Calculated properties

Task: estimate the EAM (force field) result for NiPt2 in Fm-3m.
Answer: minimum optical phonon frequency ω$_{min}$ at the Γ point (imaginary modes negative) 126.4 cm⁻¹

Q: What does rev-vdW-DF2 give for Br1 I1 Ni1 in R3m ((0001)-plane biaxial strain: +3%)?
A: The strain along the (0001) plane normal is -1.921 %.

Task: estimate the SCAN result for O3 Ti1 V1 in Pm-3m (under 4 GPa pressure).
Answer: DOS within ~0.2 eV of E$_F$ 0.621 states/eV per atom, spin polarization P close to the Fermi level 99.88 % and largest on-site spin moment 2.646 μB

Q: What does MACE-MPA-0 (machine-learned potential) give for O6 P1 Pb2 Sb1 in Fm-3m?
A: The enthalpy of formation is -1.42 eV per atom.

Task: estimate the GGA-PBE result for rutile platinum dioxide.
Answer: V/N 11.3 Å³ per atom

Q: What does PET-OMat-S (machine-learned potential) give for a 2D sheet of Pt1 Se4 Sn1 (+2.4% in-plane biaxial strain)?
A: The strain energy is 11.64 meV/atom and the average in-plane stress σ$_{2D}$ (+ tensile, − compressive) is 1.765 N/m.

Task: estimate the rev-vdW-DF2 result for TiSSe in P3m1 (on the lattice of HfSSe).
Answer: calculated energy band gap 0.16 eV

Q: What does r²SCAN give for C1 O6 Si2 in C2?
A: The calculated lowest direct bandgap is 7.286 eV.

Task: estimate the rigid-ion Morse (force field) result for θ-alumina (strained +3.38% in shear between [001] and [010]) (remark: without LO-TO splitting).
Answer: highest optical phonon frequency at Γ 934 cm⁻¹
When unstrained Al2O3 (corundum, R-3c) is measured, the highest zone-centre phonon is 751 cm⁻¹ (ceramic, Raman backscattering).

Q: What does GGA-PBEsol give for Co1 Fe2 Ni1 in P4/mmm ((001)-plane biaxial strain: -1%)?
A: The a-axis lattice constant is 2.841 Å, the c-axis length is 5.418 Å, the density is 8.708 g/cm³, the average nearest-neighbour interatomic distance is 2.420 Å, the minimum first-shell distance around Co is 2.418 Å and the distance from cobalt to the furthest atom in its first coordination sphere is 2.841 Å.

Task: estimate the HSE result for Cl6 Mo1 V1 in P-31m.
Answer: largest on-site spin moment 1.923 μB

Q: What does MACE-MPA-0 (machine-learned potential) give for CdHgSTe in P4/mmm?
A: The enthalpy of formation is -0.15 eV per atom.

Q: What does WC give for Co2 Ge1 Si1 in P2$_1$/c?
A: The V/N is 12.2 Å³ per atom.

Task: estimate the GGA-PBE result for Fe2CoPt5 in P4/mmm (on the lattice of Fe2CoNi5).
Answer: DOS within ~0.2 eV of E$_F$ 1.019 states/eV per atom, spin polarization P close to the Fermi level -18.78 % and largest on-site spin moment 2.377 μB

Task: estimate the PET-MAD-S 1.6 (machine-learned potential) result for Na8Li3InPb4 in P-6m2.
Answer: elastic stiffness c44 9.34 GPa

Q: What does DFT-LDA give for Co1 Cu2 Ni1 in P4mm ((001)-plane biaxial strain: -3.6%)?
A: The DOS within ~0.2 eV of E$_F$ is 0.781 states/eV per atom, the mean carrier speed at the Fermi energy is 3.418 10⁵ m/s, the spin polarization P close to the Fermi level is -41.55 %, the largest on-site spin moment is 1.361 μB, the strain energy is 23.34 meV/atom and the direction-averaged in-plane stress σ$_{ip}$ (positive for tension) is -10.65 GPa.

Task: estimate the revPBE result for Cu3 Mg1 O4 in Amm2 (in the MgSn$_3$O$_4$ lattice).
Answer: calculated energy band gap 0.00 eV

Task: estimate the GGA-PBEsol result for fluorite-type mercuric fluoride.
Answer: a-axis lattice constant 5.548 Å, density 9.278 g/cm³, average nearest-neighbour interatomic distance 2.403 Å, minimum first-shell distance around F 2.403 Å and distance from fluorine to the furthest atom in its first coordination sphere 2.403 Å
In the lab, it shows a = 5.54 Å (fluorite type).

Q: What does GGA-PBE give for copper indium oxide in R3m?
A: The DOS within ~0.2 eV of E$_F$ is 0.402 states/eV per atom and the mean carrier speed at the Fermi energy is 1.845 10⁵ m/s.

Q: What does GGA-PBEsol give for C7 Si6 Ti1 in R3m ((0001)-plane biaxial strain: -0.75%)?
A: The m$_e$* is 1.17 m_0.

Task: estimate the rev-vdW-DF2 result for TaZrS4 in P2/m.
Answer: DOS within ~0.2 eV of E$_F$ 0.350 states/eV per atom

Q: What does revPBE give for Cr3 Mo3 Si2 in R32 (ε_[0001] = +3%, uniaxial)?
A: The calculated energy band gap is 0.00 eV.

Q: What does r²SCAN give for HfZr3Ti2N6 in Amm2 (-3% biaxial strain in the (001) plane)?
A: The strain energy is 45.09 meV/atom and the direction-averaged in-plane stress σ$_{ip}$ (positive for tension) is -22.58 GPa.

Task: estimate the Stillinger-Weber (force field) result for Cd5 S1 Se2 Te2 in Imm2.
Answer: minimum optical phonon frequency ω$_{min}$ at the Γ point (imaginary modes negative) 46.92 cm⁻¹